Computed values

At the PBEsol level, ordered InP0.75Sb0.25 [Amm2] (+0.75% (100) biaxial strain) (remark: without LO-TO splitting) shows a highest optical phonon frequency at Γ of 300 cm⁻¹.
At the PET-OMat-S+D3(BJ) (machine-learned potential) level, Ba3SrSbBr5 [Imm2] shows a ΘD (elastic) of 154.9 K.
At the PET-OMAD-S (machine-learned potential) level, B1 cadmium sulfide (remark: without LO-TO splitting) shows a highest optical phonon frequency at Γ of 146 cm⁻¹. When CdS (F-43m) is measured, the highest zone-centre phonon is 246 cm⁻¹ (film, 4.1 nm, 100 K, in situ resonant Raman).
According to r2SCAN, Rh5Cu [P4/mmm] has a lowest optical-branch frequency at the BZ center (negative for an imaginary mode) of 90.80 cm⁻¹.
At the PBEsol level, Si3C [Pmn21] shows an atomic volume of 14.6 Å3/atom.
According to HLE16, Li3TaSSe3 [R3m] has an average high-frequency dielectric constant of 2.821, a long-wavelength index of refraction (isotropic average) of 1.680 and a linear birefringence (e-ray index minus o-ray index) of -0.035.
According to optPBE-vdW, Sn3Ge3S2Te4 [Cm] has a formation energy from the elements of -0.27 eV/atom.
At the r2SCAN level, KAlO2 (potassium aluminate) [P4_12_12] shows a ρ of 2.785 g cm⁻³, an average nearest-neighbor distance of 1.995 Å, an a-axis lattice constant of 5.504 Å, a c-axis lattice parameter of 7.721 Å and a mean distance between the potassium site and the 4 closest atoms of 2.745 Å.
According to HSE06, Sr2Zn2Al [Immm] has a B0 of 29 GPa.
At the SevenNet-l3i5 (machine-learned potential) level, La6BiAsO12 [R-3] shows a formation energy from the elements of -2.85 eV/atom.
According to r2SCAN, TaMoGa [I4mm] has an a-axis lattice constant of 3.362 Å, a c-axis lattice parameter of 8.578 Å, a ρ of 11.87 g cm⁻³ and an average nearest-neighbor distance of 2.755 Å.
According to rev-vdW-DF2, Pd3Zn [Pmmm] (at the lattice parameters of Rh3Zn) has a mean magnitude of the group velocity on the Fermi surface of 3.414 10⁵ m/s.
According to SevenNet-0 (machine-learned potential), paramontroseite vanadium dioxide [Pnma] (-1.2% (010) biaxial strain) (remark: doubtful: it relaxed to a cell whose proportions differ from the given one's by over 8%) has a strain energy of 1.578 meV/atom and an average of the two in-plane principal stresses (tension taken as positive) of -1.910 GPa.
At the PBEsol level, pyroxene-type BiGaO3 (+2.4% strain applied along the [001] axis) (remark: without LO-TO splitting) shows a highest optical phonon frequency at Γ of 702 cm⁻¹.
According to PBEsol+DMFT, BaTi2Ir2 [I4/mmm] has a largest local d moment surviving at long times in the paramagnet of 0.171 Bohr magnetons, a largest equal-time local magnetic moment of any d shell of 1.595 Bohr magnetons and a quasiparticle mass enhancement of 1.136.
According to r2SCAN, anatase titanium dioxide has an a-axis lattice constant of 3.786 Å, a c-axis lattice parameter of 9.591 Å, a ρ of 3.858 g cm⁻³, an average nearest-neighbor distance of 1.937 Å and a d_min(Ti–any atom) of 1.937 Å. In experiments on it, a = 3.784, c = 9.507 Å (anatase) and the density is 3.9 g/cm³ (anatase).